W$_{3}$Ta$_{5}$ [#155] (under uniaxial strain of +2% in the [0001] direction) was studied in HSE, where its density of states N(E) averaged over approximately E$_{F}$ ± 0.2 eV equals 0.695 states/eV per atom.

Experiment gives unstrained Ag2GeS3 (Cmc21) a smallest direct gap of 2.13 eV (powder, UV-vis diffuse reflectance). Within HSE, Ag$_{2}$GeS$_{3}$ [#9] (+1.5% (001) biaxial strain) is found to have a calculated direct gap E$_{g}$,dir of 1.401 eV.

SnGeBi$_{4}$Te$_{8}$ [#8] (under uniaxial strain of -1.5% in the [010] direction) was studied in rev-vdW-DF2, where its energy difference ΔE with respect to the unstrained lattice equals 1.124 meV atom⁻¹ and its uniaxial stress (tension positive) equals -0.704 GPa.

Within DFT-LDA, C$_{2}$Cl$_{2}$FNS [#19] (+3.6% biaxial strain in (001), no Poisson relaxation) (remark: doubtful: the differences between the cells may be largely numerical noise or rounding) is found to have an effective mass of electrons of 3.30 mₑ.

Within TASK, Ga4Al2AsSb5 [C2] is found to have a calculated band gap of 1.3 eV.

Within MACE-MPA-0 (machine-learned potential), GaZn$_{2}$AuBa [#107] is found to have a softest optical mode frequency at q = 0 (negative if unstable) of 51.35 cm⁻¹.

Within r²SCAN, AlBiTe [Pnma] is found to have a volume of 33 Å3/atom.

Sc5AgAu4 [P4/mmm] was studied in DFT-LDA (remark: doubtful: it includes the strain energy of another functional's geometry), where its ΔH$_{f}$ equals -0.8 eV/atom.

Within MS-B86bl, ZrRuSi [P-62m] (+3.6% shear strain between [1-100] and [0001]) is found to have a density of states N(E) averaged over approximately E$_{F}$ ± 0.2 eV of 0.449 states/eV per atom, an energy difference ΔE with respect to the unstrained lattice of 8.249 meV atom⁻¹ and a shear stress σ$_{s}$ of 4.621 GPa.

Within MACE-MPA-0 (machine-learned potential), NiPd$_{3}$Co [#8] is found to have a volume of 14 Å3/atom.

MgSr$_{2}$Te$_{3}$ [#164] (P3m1 configuration, 17% heteroatomic pairs) was studied in WC (remark: doubtful: it includes the strain energy of another functional's geometry), where its energy relative to the P-3m1 ordering with 33% unlike pairs equals 3.814 meV atom⁻¹.

AlTl$_{8}$ [#139] was studied in GGA-PBEsol, where its volume equals 27 Å3/atom.